Simulation summary

Calculations on PdTa2Sb3 (P-4m2) with r2SCAN yield a volume of 20 Å³/atom. With rMS-RPBEl, we obtain for Fe2Ta (Fd-3m) a volume of 13 Å³/atom. Calculations on CoMnV6 (Cmmm) with r2SCAN+rVV10 yield a volume of 12 Å³/atom. With PBEsol+U, we obtain for PbHgDy (F-43m) a volume of 29 Å³/atom. Calculations on InMn4Zr (F-43m) (↑↑↓↓) with LDA (remark: doubtful) yield a magnetic moment of 0.0 μB/atom. Calculations on α-Li3N ((0001) in-plane biaxial strain of +2.4%) with TASK yield an electron effective mass of 0.33 m_e. With HSE06, we obtain for UAg2Si2 (P4/nmm) a calculated band gap of 0.0 eV. Calculations on InMgAsSe (R3m) with SevenNet-0 (machine-learned potential) (remark: without LO-TO splitting) yield a highest zone-center phonon of 248 cm-1. With TM, we obtain for Rb2InAsBr6 (R-3) a formation energy of -1.2 eV/atom. With vdW-DF3-opt1, we obtain for CuNb7 (I4/mmm) a calculated band gap of 0.0 eV. With LDA, we obtain for BaSF (C2/m) a calculated smallest direct gap of 2.268 eV. As measured, it has a band gap of 2.7 eV (optical reflectance). With CHGNet 0.3.0 (machine-learned potential), we obtain for Ni4PtCoMn4 (P4/m) (remark: not the ground state) a volume of 12 Å³/atom. Calculations on Si2Ge3 (R3m) (pressure: 1.5 GPa) with GFN1-xTB (tight binding) yield a calculated band gap of 0.2 eV. In experiments on Si0.4Ge0.6 (alloy, amorphous), the optical gap is 1.53 eV (film, hydrogenated (about 10 at.% H), E04 gap (absorption 10^4 cm-1), photothermal deflection spectroscopy). Calculations on BiSF (P4/nmm) with LDA yield a shear modulus (Hill average) of 18.28 GPa, a Young's modulus (Hill average) of 51.99 GPa, an elastic constant C11 of 166.3 GPa, an elastic constant C12 of 80.52 GPa and an elastic constant C13 of 82.11 GPa. Calculations on ScInSe2 (C2/m) with PET-MAD-S 1.6 (machine-learned potential) yield a formation energy of -1.3 eV/atom. With CAM-B3LYP, we obtain for RbHgNO3Cl2 (P63/mmc) a calculated smallest direct gap of 8.387 eV.